GGA-PBEsol predicts that CsCl-type FeCo has a net magnetic moment μ of 2.24 μB per atom. Experiment gives it a saturation moment per atom of 2.42 μB (magnetization).
GGA-PBEsol predicts that CaMgAsI (space group Pmm2) (+3% biaxial strain in the (001) plane) (remark: doubtful) has a total (electronic + ionic) dielectric constant of 9.1.
GW (G0W0 from PBE) predicts that ordered Sn0.125Si0.875 (space group P-4m2) has a calculated band gap of 0.75 eV.
LDA gives Ba2MnMoSe6 (space group I4/m) (remark: not the ground state; doubtful: the average over energy may be far from the value at the Fermi level itself, and can even change the other way) a density of states within about 0.2 eV of the Fermi energy of 0.483 states/eV per atom.
GFN1-xTB (tight binding) predicts that anatase TiO2 (space group I4_1/amd) has a V/N of 10.2 Å³ per atom. When it is measured, the volume is 11.35 Å³/atom (298 K, diffraction).
MACE-MPA-0 (machine-learned potential) predicts that LiNiO2 (space group C2/m) (+1.5% biaxial strain in the (100) plane) has a ΔE vs. the undeformed cell of 2.977 meV per atom and a half-trace of the in-plane stress tensor (compression negative) of 3.534 GPa.
SCAN gives Pt3Al (space group Pm-3m) a density of states within about 0.2 eV of the Fermi energy of 0.526 states/eV per atom and an average band velocity magnitude at EF of 4.048 10⁵ m/s.
LDA predicts that Cu2ClI (space group Amm2) (remark: doubtful: it relaxed to a cell whose proportions differ from the given one's by over 8%) has a V/N of 18.3 Å³ per atom.
GGA-PBE predicts that PbRuPAs (space group P3m1) has a calculated band gap of 0.00 eV.
PBE+D3 gives ordered Cd0.5Hg0.5Te (space group P-4m2) a calculated lowest direct bandgap of 0.183 eV.
PBE+D3(BJ) gives In4Ga4SSe7 (space group P3m1) a lattice constant a of 3.877 Å, a c-axis length of 32.34 Å, a D_calc of 5.219 g/cm³, a mean nearest-neighbour distance of 2.548 Å, a shortest Se–X distance (X in the first shell) of 2.508 Å and a largest Se–ligand distance in the first coordination shell of 2.624 Å.
r²SCAN predicts that HgGa2S4 (space group Ama2) (biaxially strained by +1.2% in the (001) plane) has a ΔE vs. the undeformed cell of 0.802 meV per atom and a half-trace of the in-plane stress tensor (compression negative) of 0.520 GPa.
Tersoff (force field) gives β-SiC (+3% (111) biaxial strain, out-of-plane dimension fixed) a ΔE vs. the undeformed cell of 32.22 meV per atom and a half-trace of the in-plane stress tensor (compression negative) of 16.45 GPa.
revPBE gives CuZr (space group Pm-3m) (uniaxial strain ∥ [110]: -0.5%) a density of states within about 0.2 eV of the Fermi energy of 1.396 states/eV per atom and an average band velocity magnitude at EF of 2.941 10⁵ m/s.
WC gives RbNiCl3 (space group P6_3/mmc) (biaxially strained by -3% in the (0001) plane) a calculated band gap of 0.81 eV.
GGA-PBE predicts that LiAg3Ir2O6 (space group C2/m) (ε = -3% along [010], all other strain components zero) has a net magnetic moment μ of 0.17 μB per atom.